Calculated properties

We ran DFT-r2SCAN on the (0 0 1) Pd2B surface (space group Pnnm) (6.2 Å thin film) and found that its workfunction is 4.9 eV.

We ran DFT-HSE06 on Hg2SnSiAs4 (space group I-4) (remark: doubtful: it includes the strain energy of another functional's geometry) and found that its formation energy is -0.1 eV per atom.

We ran SG4 on Fr2KI3 (space group P-3m1) and found that its atomic volume is 55 A^3/atom.

When Sb at the Bi position (Sb_Bi) (6-fold site) in BiNbO4 (space group P-1) (1 of 4 replaced) is calculated with DFT-HSE06, the a is 5.520 Å, the cell parameter along the b axis is 7.652 Å, the c-axis length is 8.077 Å, the average bond length at the dopant site (6 nearest neighbors) is 2.409 Å and the lattice volume change on a per-atom basis is 0.725 %.

We ran DFT-r2SCAN on Sc3Pd2Zn (space group P4/mmm) and found that its DOS within ~0.2 eV of E_F is 0.591 states/eV per atom.

We ran GAM on GaAl4P2As3 (space group I-4m2) and found that its electron effective mass is 0.29 m₀.

When N at the S position (N_S) (site 2 of 3) in TaSnS3Se (space group P3m1) (1 of 12 replaced) is calculated with rev-vdW-DF2, the DOS within ~0.4 eV of E_F is 0.404 states/eV per atom.

When TaNb15C8 (space group Cm) is calculated with optPBE-vdW, the DOS within ~0.4 eV of E_F is 0.477 states/eV per atom.

When a (001) film of TiPSe (about 12 Å thick (on the ordered crystal's own axes)) is calculated with LDA (VWN), the DOS within ~0.2 eV of E_F is 0.451 states/eV per atom.

We ran r2SCAN+rVV10 on Mo at the Ta position (Mo_Ta) in TaCoSi (space group F-43m) (1 of 8 replaced) (remark: doubtful: the moment doesn't fit the electron count, so bands are partly filled on this k-mesh) and found that its net μ_spin per cell is 0.532 μ_B and its maximum site-projected spin moment is 0.075 μ_B.

When Bi at the S position (Bi_S) in ZrSSe (space group P63mc) (1 of 8 replaced) is calculated with r2SCAN+D3(BJ), the a is 3.731 Å, the c-axis length is 12.46 Å, the average bond length at the dopant site (3 nearest neighbors) is 3.030 Å and the lattice volume change on a per-atom basis is 2.344 %.

We ran r2SCAN+D3(BJ) on I substituting for Se (next to 2 Bi and 1 Sb) in BiSbSe2Te (space group P-1) (1 in 12) and found that its substitution energy is 0.3 eV.

We ran WC on a (110) film of InGaBi2 (about 13 Å thick (on the ordered crystal's own axes), with As for the outermost Bi) (remark: doubtful) and found that its DOS within ~0.2 eV of E_F is 0.416 states/eV per atom.

We ran vdW-DF on SnO (space group Pmn21) and found that its atomic volume is 23 A^3/atom. In the lab, SnO (P4/nmm) shows a volume of 17.48 Å³/atom (diffraction).

We ran TASK on Bi at the Pb position (Bi_Pb) (next to 1 S and 5 Se) in Pb2SeS (space group P4/nmm) (1 of 16 replaced) and found that its calculated largest gap near E_F is 1.173 eV and its calculated ε(lowest unoccupied) − ε(highest occupied) is 0.000 eV. When undoped PbS0.5Se0.5 (alloy, Fm-3m) is measured, the band gap is 0.33 eV (300 K).

We ran GAM on La at the Nb position (La_Nb) in δ′-NbN (space group P63/mmc) (1 of 18 replaced) and found that its DOS within ~0.4 eV of E_F is 0.278 states/eV per atom.

We ran TPSSh on a neutral P-on-Al antisite (P_Al) in InGaAlP3 (space group Cc) (36-atom host supercell) and found that its calculated largest gap near E_F is 0.824 eV and its calculated ε(lowest unoccupied) − ε(highest occupied) is 0.779 eV.

We ran DFT-r2SCAN on Br substituting for B in AlB2-type NbB2 (space group P6/mmm) (6.25% Br) and found that its average bond length at the dopant site (3 nearest neighbors) is 2.563 Å and its lattice volume change on a per-atom basis is 11.54 %.

We ran DFT-r2SCAN on a neutral vacant La site (Va_La) (next to 2 Al, 2 Bi and 8 La) in La6AlBi (space group P4/mmm) (32-atom host supercell) and found that its DOS within ~0.4 eV of E_F is 1.186 states/eV per atom.

When BaSrGa2F10 (space group C2) is calculated with DFT-HSE06, the formation energy is -3.4 eV per atom.

We ran DFT-r2SCAN on Zn at the Cu position (Zn_Cu) in TaCuAl6 (space group P4/mmm) (1 of 4 replaced) and found that its substitution energy is 0.4 eV.

We ran PET-OMAD-S+D3(BJ) (machine-learned potential) on CsCu2Cl2I (space group P21/m) and found that its formation energy is -1.0 eV per atom.

We ran r2SCAN+D3(BJ) on a neutral vacant Cs site (Va_Cs) in Cs2LuAgCl6 (space group Fm-3m) (40-atom host supercell, chemical potentials taken from the elemental phases) and found that its formation energy E_f is 5.5 eV.

When a neutral vacant Bi site (Va_Bi) in Ca2BiO4 (space group Fd-3m) (56-atom host supercell, chemical potentials taken from the elemental phases) is calculated with MACE-MPA-0 (machine-learned potential), the formation energy E_f is 7.5 eV.